1. rock-salt EuS (Fm-3m): vdW-DF2 (remark: the same as its TO mode, since it is a metal in this method) wavenumber of the LO mode at the zone centre 176 cm-1; vs expt.: zone-centre LO phonon = 266.5 cm⁻¹ (cubic, IR measurement)
2. Cs2TeI6 (Fm-3m): r²SCAN0 formation energy from the elements -0.97 eV per atom
3. barium zinc fluoride BaZnF4 (Cmc2_1): rVV10 a-axis lattice constant 4.259 Å, b 14.585 Å, c-axis lattice parameter 5.872 Å; vs expt.: a = 4.197, b = 14.546, c = 5.839 Å (295 K, diffraction, on the paper's own axes)
4. rock-salt CaO: r²SCANh calculated bandgap 5.08 eV; vs expt.: optical gap = 6.9 eV (at an unstated temperature)